First-principles data

B-Nb2O5 (C2/c)
functional: DFT (r2SCAN)
volume per atom: 12.1 Å³/atom
measured: volume = 11.91 Å³/atom (diffraction)

MgAuZn₂ (I4/mmm), Al_Zn center, 1/16 substitution
functional: DFT (r2SCAN)
unit-cell parameter a: 4.063 Å
lattice parameter c: 7.623 Å
doped-site bond distance d_avg, averaged over the 12 nearest neighbours: 2.821 Å
relative change in volume per atom: 0.429 %

CrRh₃ (Pm3̄m)
functional: r²SCAN+SOC
density of states N(E) averaged over approximately EF ± 0.4 eV: 1.039 states/eV per atom
maximum spin magnetic moment on a single atom: 2.921 μ_B
largest magnitude of the atomic orbital moment μL: 0.041 μ_B

Hf2TiSnS8 (P3m1), neutral S vacancy (site 8 of 8), 36-atom cell, from the pure elements
functional: r²SCAN+D3(BJ)
formation enthalpy: 4.51 eV

PtNiZn₃ (C2/c), (001) surface plane, d_slab = 6.4 Å
functional: MACE-MPA-0 (machine-learned potential)
specific surface energy: 1.02 J/m2

BaIrNiZn (R3m), (112̄0) surface plane, d_slab = 4.3 Å
functional: hybrid DFT (HSE06)
remark: doubtful: it includes the strain energy of another functional's geometry
specific surface energy: 1.05 J/m2

In₄Ga₃P₂As₅ (R3m), V_As[0] center (site 4 of 5), pure-element reservoirs, 42-atom supercell
functional: SCAN+rVV10
remark: doubtful: it includes the strain energy of another functional's geometry
formation enthalpy: 2.33 eV

Lu₂Cu₂In (P4/mbm), (100) surface plane, d_slab = 7.2 Å
functional: r²SCAN+D3(BJ)-ATM
work function Φ: 3.42 eV